At the LDA level, ordered ZnSn0.5Ge0.5O3 [R3, no. 146] (+1.5% equibiaxial strain in (0001)) shows a mean atomic volume of 10.3 Å^3/atom.
At the PBEsol level, layered perovskite distrontium ruthenate (-1.5% equibiaxial strain in (001)) shows an out-of-plane strain ε⊥ for the (001) orientation of 0.848 %.
At the MACE-MPA-0 (machine-learned potential) level, Si5CGe4 [R3m, no. 160] (uniaxial strain ∥ [0001]: +2%) shows a strain energy of 3.029 meV atom⁻¹ and a uniaxial tensile stress (negative in compression) of 2.475 GPa.
According to Stillinger-Weber (force field), Hg3SSeTe [P3m1] has a Voigt–Reuss–Hill shear modulus of 16.71 GPa, an E_Hill of 45.17 GPa, an elastic stiffness c11 of 70.99 GPa, an elastic stiffness c12 of 39.95 GPa, an elastic stiffness c13 of 38.19 GPa and an elastic stiffness c33 of 82.31 GPa.
At the PBEsol level, SrZnSeTe [R3m, no. 160] shows a theoretical Eg^dir of 1.187 eV.
At the LDA level, Ga4Se3Te3 [P2/m] shows a formation energy from the elements of -0.29 eV/atom.
According to PBEsol, Cs2KInI6 [Fm-3m] has an effective mass of electrons of 0.31 m_e.
Experimentally, NaAgO (I4/mmm) has a volume of 17.43 Å³/atom (diffraction). At the r2SCAN level, NaAgO [I4/mmm] shows a mean atomic volume of 17.0 Å^3/atom.